1. FeGe2LaO7 in P21/c: r2SCAN+U bulk modulus K 135 GPa
2. O8W3 in Cmmm: r²SCAN ΔHf -2.23 eV per atom; vs experimental value: O8W3 (phase not stated): formation enthalpy = -2232.2 kJ/mol (298 K)
3. Cd8STe7 in F-43m, temperature: 300: HSE lattice thermal conductivity along the most conductive direction at 300 K from the Boltzmann transport equation with HSE06 4.48 W/(m·K), mean phonon thermal conductivity κph at 300 K for isotopically pure material (Boltzmann transport, HSE06) 4.53 W/(m·K), four-phonon scattering fraction for heat-carrying phonons at 300 K (BTE, HSE06) 22.0 %, phonon mean free path at 50% cumulative lattice thermal conductivity at 300 K (BTE, HSE06) 151.5 nm, 300 K lattice thermal conductivity (LTC) along a from the Peierls–Boltzmann equation using HSE06 4.48 W/(m·K), HSE06 phonon thermal conductivity in the b direction at 300 K from Boltzmann transport theory 4.48 W/(m·K)
4. Nb3O6Ti in R-3: r²SCAN modulus of rigidity 79 GPa, modulus of elasticity in tension 205 GPa
5. H6LaMgNa in P3: r²SCAN modulus of rigidity 32 GPa, modulus of elasticity in tension 75 GPa
6. Pt8Ti (411) in I4/mmm: r²SCAN surface energy per unit area 2.00 J m-2
7. Ba2SrWO6 in C2/m: r²SCAN total magnetic moment per atom 0.00 μ_B/atom
8. zircon-type CaCrO4: HSE bulk modulus calculated with the HSE06 hybrid functional 72.9 GPa, shear modulus (HSE06) 30 GPa, E (HSE06) 80 GPa; vs experimental value: bulk modulus = 103.7 GPa
9. Sc5SiTe5 in C2/m: r2SCAN+rVV10 total magnetic moment per atom 0.00 μ_B/atom
10. Li3AlF6 in Pna21: r²SCAN modulus of rigidity 39 GPa, modulus of elasticity in tension 97 GPa
11. Te in P3121: HSE calculated energy band gap 0.85 eV; vs experimental value: band gap = 0.33 eV
12. CrTi2F9 in C2: r2SCAN+U ΔHf -3.46 eV per atom
13. AlCuHg2S4 in I-42m: r²SCAN volume 21.9 Å3/atom
14. NOTi3 in C2/m: r²SCAN calculated energy band gap 0.00 eV
15. Cu2NiO6Te in Ibca: r2SCAN+U theoretical density 6.24 g/cm³, E_hull (compound itself excluded from the hull) 12 meV atom⁻¹
16. GaNi3Ta2 in P63/mmc: r²SCAN total magnetic moment per atom 0.42 μ_B/atom
17. AsCu3S4 in Pmn21: HSE ΔHf -0.30 eV per atom; vs experimental value: formation enthalpy = -179 kJ/mol (enargite, 298.15 K)
18. Th2AlSi2 in Immm: derived from the RPA on the volume (on r2SCAN's orbitals) thorium mass per unit volume (RPA) 6.88 g/cm³
19. HfSnF6 in Fm-3m: the RPA on the bulk modulus (on r2SCAN's orbitals) B_RPA 57.1 GPa
20. Ca2NiO6Te in P21/c, transition: Néel: HSE06 fit to orders, Monte Carlo Néel temperature from HSE06 energy mapping 6 K
21. BNb2S MAX phase: r²SCAN volume 14.2 Å3/atom
22. Ge3SbTe5Tl in R3m: r2SCAN+rVV10 volume 29.3 Å3/atom
23. BrK3O in Pm-3m: r²SCAN calculated energy band gap 1.36 eV
24. ZrTaN in P4/nmm, (210) surface: r²SCAN surface energy per unit area 2.38 J m-2